| formula | space group | system | expt. | method | calculated bandgap energy [eV] |
|---|---|---|---|---|---|
| CaLaPdCu | F-43m | - | - | HSE06 | 0.0 |
| GeTe3 | P4/mmm | - | - | HSE06 | 0.0 |
| TiFeIrGa | F-43m | - | - | vdW-DF-C09 | 0.0 |
| ordered SnGe1.5Si0.5N4 | R3m | under uniaxial strain of +1.5% in the [0001] direction, other dimensions fixed | - | r2SCANh | 2.5 |
| In2Al3N3P2 | R3m | cell parameters taken from Ga2Al3N3P2 | - | PBEsol | 0.0 |
| AlB2N3 | Imm2 | - | - | r2SCAN | 3.7 |
| GaBAs2 | P-4m2 | pressure: 3 GPa | - | PBE0-1/3 | 2.3 |
| ε-indium monoselenide | - | +2.4% axial strain in the [0001] direction | unstrained InSe (P-6m2): band gap = 1.31 eV (4 K, near-band-edge photoluminescence peak) | Hartree-Fock | 7.1 |
| Sr2AuAs | R3m | - | - | HSE06 | 0.8 |
| Ga2Al2N3Sb | Amm2 | - | - | HSE06 | 0.0 |
| SiGe5P6 | Cm | - | - | HSE06+D3(BJ) | 0.0 |
| ordered In0.5Al2.5N2As | R3 | +0.8% (0001) biaxial strain | - | PBE0 | 2.2 |
| InAl3P3Sb | Amm2 | - | - | HSE06 | 0.5 |
| LuC3O6H3 | R3m | - | - | HSE06 | 5.8 |
| MoP2 | Cmc21 | +2% biaxial strain in the (100) plane | unstrained MoP2 (orthorhombic Cmc21): band gap = 0 eV (metallic, no gap) | HSE06 | 0.0 |
| TiF2Cl2 | P2/c | pressure: 4.5 GPa | - | r2SCAN+rVV10 | 2.8 |